Computed values

We ran DFT (PBE) on In4GaSb5 (R3m, rhombohedral) and found that its E_form is -0.1 eV/atom. We ran PBE+U on Li4TlCrO4 (Fmm2) and found that its average volume per atom is 12 A^3/atom. When zirconium titanate (C2/m, monoclinic) (+1.6% axial strain in the [010] direction) is calculated with DFT (PBEsol), the longest O bond length in the first coordination shell is 2.202 Å and the mean transverse strain ε_trans is -0.401 %. We ran DFT (PBEsol) on Li6FePb2 (P-62m, hexagonal) and found that its magnetization M is 0.3 Bohr magnetons per atom. When gallium phosphide (P63/mmc, hexagonal) is calculated with GFN1-xTB (tight binding), the average volume per atom is 19 A^3/atom. Experimentally, GaP (F-43m) has a volume of 20.24 Å³/atom (diffraction). We ran DFT (PBE) on SnSi3Ge4 (Amm2) (+2.4% shear strain between [100] and [001]) and found that its energy difference ΔE with respect to the unstrained lattice is 2.260 meV atom⁻¹ and its shearing stress (τ) is 1.252 GPa. When CoAl4 (I4/m) (+1.6% uniaxial strain along [001]) is calculated with DFT (PBEsol), the mean transverse strain ε_trans is -0.458 %. We ran RPBE on Rb2Se3 (Cmc21, orthorhombic) and found that its conduction-band effective mass is 0.49 m_0. When PtCoGeSi (Pmn21, orthorhombic) is calculated with r2SCAN+rVV10, the computed band gap is 0.0 eV. When a sheet of PbGeSe2Te is calculated with r2SCAN meta-GGA (remark: doubtful: it includes the strain energy of another functional's geometry), the E_form is -0.1 eV/atom. When Pt3NiAl4 (R3) is calculated with DFT (PBEsol) (remark: without LO-TO splitting), the maximum zone-center phonon frequency (no LO-TO splitting) is 372 1/cm. We ran DFT (PBE) on AuSbTe2 (R3m) (-3% biaxial strain in the (11-20) plane) and found that its lattice parameter c is 20.57 Å, its density ρ is 8.794 g/cm3, its average nearest-neighbour interatomic distance is 2.863 Å, its shortest bond length from Te to its first coordination sphere is 2.795 Å, its longest Te bond length in the first coordination shell is 3.320 Å and its strain along the (11-20) plane normal is 3.448 %. When Nb6AlBi (Pm-3, cubic) is calculated with DFT (PBEsol), the DOS within ~0.2 eV of EF is 1.276 states/eV per atom. We ran DFT-LDA on Tl2SeBr6 (Fm-3m, cubic) and found that its conduction-band effective mass is 0.33 m_0. When a two-dimensional crystal of zirconium diselenide is calculated with r2SCAN meta-GGA, the ionisation energy is 6.0 eV. When PbZnNCl (P3m1) is calculated with GW (G0W0 from PBE), the computed band gap is 2.4 eV.